DFT results

formula, space group, system, method, remark, result, expt.
SnAu7, Fm-3m, -, MACE-MPA-0 (machine-learned potential), -, formation energy 0.0 eV per atom, -
Cu2Ru2YC, P4/mmm, -, optPBE-vdW, -, volume 15 Å³ per atom, -
PdAgTi4Zr6, I4/mmm, -, r²SCAN+rVV10, -, formation energy -0.1 eV per atom, -
BaLi2Se2, P-3m1, -, PET-OMat-S (machine-learned potential), without LO-TO splitting, highest-frequency Γ mode without LO–TO splitting 341 1/cm, -
ordered Si0.75Ge0.25S2, P1, -, r²SCAN+D3(BJ), -, volume 23 Å³ per atom, -
Zr3Si3N8, R-3m, -, r²SCAN+rVV10, -, formation energy -1.2 eV per atom, -
MgKSb, P4/nmm, -, LDA, -, volume 30 Å³ per atom, volume = 31.65 Å³/atom (diffraction)
CuAl4Si, R-3m, -, PBEsol, -, volume 17 Å³ per atom, -
IrAlF6, R-3, -, LDA, -, volume 10 Å³ per atom, -
RhSrKF6, P312, -, PET-MAD-S 1.6 (machine-learned potential), -, G_VRH 16.97 GPa; Young's modulus (Voigt–Reuss–Hill average) 46.05 GPa; C11 82.63 GPa; C12 55.96 GPa; C13 45.98 GPa; C33 51.28 GPa, -
Hf3Pb, Pm-3m, -, PET-OMat-S (machine-learned potential), without LO-TO splitting, highest-frequency Γ mode without LO–TO splitting 129 1/cm, -
HfYB4, P6/mmm, -, PBEsol, -, K0 212 GPa, -
ordered Hf0.25Zr0.75Se1.5Te0.5, P3m1, under biaxial strain of +0.75% in the (0001) plane, r²SCAN+D3(BJ), -, N(E) within ~0.4 eV of EF 0.180 states/eV per atom; strain energy Es 1.076 meV atom⁻¹; mean in-plane stress (negative in compression) 0.856 GPa, -
ordered In0.5Al0.5P0.5Sb0.5, R3m, -, HSE06, -, theoretical VBM–CBM gap 0.2 eV, -
TiSc4C4, I4/m, -, PBEsol, -, K0 134 GPa, -
AuLiPd6Pt4, I4/mmm, -, vdW-DF, -, N(E) within ~0.4 eV of EF 1.277 states/eV per atom, -